Relaxed structures from a DFT study of Bi on As's site in GaAs (F-43m)

They can include metastable forms and reference structures, such as a clean host or a free molecule. Learned potentials proposed many of the starting structures, and made any amorphous part.

A periodic cell (As26BiGa27, charge +2), relaxed in DD-RSH-CAM with forces of up to 0.21 eV/Å left:
54
Lattice="-8.502 0 8.502 0 8.502 8.502 -8.502 8.502 0" pbc="T T T"
Ga -5.672 5.671 0.004
Ga -8.494 5.671 2.827
Ga -2.837 5.677 2.845
Ga -0.104 3.019 2.942
Ga -5.547 8.414 2.955
As -4.254 4.228 4.246
As -7.084 7.048 4.276
As -9.916 9.88 4.251
Ga -2.831 2.861 5.667
Ga -11.333 5.678 5.667
Ga -5.654 5.677 5.664
Ga -0.009 5.674 5.669
Ga -8.477 8.508 5.683
Ga -5.663 11.334 5.685
As -7.108 4.27 7.052
As -9.921 7.09 7.079
As -4.247 7.071 7.084
As -12.75 9.879 7.083
As -7.075 9.913 7.096
As -9.912 12.728 7.09
Ga -5.555 3.019 8.389
Ga -0.115 8.413 8.378
Ga -8.501 5.698 8.5
Ga -2.827 5.675 8.489
Ga -11.319 8.508 8.524
Ga -5.662 8.5 8.5
Ga -8.492 11.336 8.509
Ga -2.849 11.334 8.497
As -9.948 4.271 9.893
As -12.726 7.049 9.917
As -7.082 7.08 9.918
Bi -15.576 9.901 9.925
As -9.905 9.913 9.926
As -4.256 9.914 9.912
As -7.081 12.748 9.919
As -12.72 12.77 9.944
As -9.944 15.546 9.919
Ga -5.664 5.699 11.336
Ga -8.502 8.499 11.338
Ga -2.844 8.508 11.312
Ga -11.316 11.333 11.338
Ga -5.672 11.335 11.329
As -7.089 9.913 12.743
As -9.918 7.071 12.754
As -12.721 9.926 12.783
As -15.559 12.772 12.784
As -9.918 12.756 12.752
As -12.744 15.591 12.757
Ga -11.336 8.505 14.168
Ga -5.688 8.507 14.153
Ga -8.504 11.334 14.151
As -9.948 9.923 15.554
As -12.749 12.756 15.585
As -15.585 15.545 15.557
